DFT results

Crystal & Symmetry & System & Theory & Result & measured \\
\hline
MgGeO$_3$ & P2$_1$/m, monoclinic & - & GGA-PBEsol & computed minimum vertical band gap 3.393 eV & MgGeO3 (Pbca): optical gap 5.68 eV (polycrystal, 295 K, diffuse reflectance) \\
ordered HgS$_{0.25}$Te$_{0.75}$ & P3m1, trigonal & - & Stillinger-Weber (force field) & mean atomic volume 31.3 Å³ per atom & - \\
AcInS$_2$ & P2$_1$/m, monoclinic & - & GGA-PBEsol & lowest Γ-point phonon frequency excluding acoustic modes (imaginary reported as negative) 50.30 cm-1; average high-frequency dielectric constant 10.28; n$_{avg}$ (long-wavelength limit, mean over directions) 3.206 & - \\
Mg$_2$LaZn$_2$ & I4/mmm, tetragonal & -2% biaxial strain in the (110) plane & r2SCAN+SOC & mean atomic volume 22.4 Å³ per atom & - \\
V$_5$RhZn$_2$ & P-4m2, tetragonal & - & MACE-MPA-0 (machine-learned potential) & mean atomic volume 13.5 Å³ per atom & - \\
Cu$_2$Al$_2$S$_3$Te & C2, monoclinic & - & LDA & bulk modulus B 86 GPa & - \\
Al$_4$NAs$_3$ & Amm2, orthorhombic & +1.5% biaxial strain in the (001) plane & r²SCAN & mean atomic volume 19.4 Å³ per atom & - \\
Ru$_3$Pt & Pm-3m, cubic & - & r²SCAN & electronic density of states near the Fermi level (within about 0.4 eV) 1.001 states/eV per atom; arithmetic mean of the Voigt and Reuss shear moduli 201.1 GPa; Young's modulus (Voigt–Reuss–Hill average) 499.7 GPa; highest zone-center phonon frequency of the computed cell 183.9 cm-1; Voigt-Reuss-Hill Poisson ratio ν$_{VRH}$ 0.243; longitudinal wave velocity of the polycrystalline aggregate 6.320 km/s & - \\